Calculated properties

crystal & symmetry & case & method & remark & result & lab value \\
\hline
monoclinic Ga2O3 & - & - & PBEsol & without LO-TO splitting & highest phonon wavenumber at q = 0 (without LO–TO splitting) 733 cm-1 & highest zone-centre phonon 767 cm⁻¹ (at room temperature, by Raman scattering, on a single crystal) \\
As1 Ba1 Cd1 F1 & No. 129 & +3% uniaxial deformation along [001], cell otherwise fixed & PBEsol & - & hole effective mass (harmonic mean over directions) 0.341 m₀; elastic strain energy 3.354 meV atom⁻¹; uniaxial stress (tension positive) 1.758 GPa & - \\
C1 Ru4 Si3 & No. 146 & - & MACE-MPA-0 (machine-learned potential) & - & C44 53.71 GPa; polycrystalline Poisson's ratio ν (Hill average) 0.297; longitudinal sound speed in the polycrystalline material 5.610 km/s; S-wave velocity of the polycrystalline material 3.015 km/s; Debye temperature from elastic constants 429.6 K & - \\
ordered Hg0.25Zn0.75S & No. 156 & (0001) plane strained biaxially by +1.5% & r2SCAN & - & hole effective mass (harmonic mean over directions) 0.454 m₀ & - \\
ordered Mg0.75Zn0.25O & No. 221 & [001]–[110] shear strain: +0.75% & revPBE+U+D4 & - & computed bandgap energy 2.77 eV & - \\
Ba2 Mn1 S3 & No. 174 & - & PBE & - & average volume per atom 36.7 Å³ per atom & Ba2 Mn1 S3 (Pnma): volume 27.66 Å³/atom (293 K, diffraction) \\
O12 Ru2 Sr6 Zn1 & No. 12 & (001) plane strained biaxially by +1.5% & PBE & - & longest Zn–neighbour distance in the first coordination sphere 2.128 angstrom; strain along the (001) plane normal -1.190 % & - \\
PbHgSSe & P63mc & - & r2SCAN & - & electron effective mass 0.25 m₀ & - \\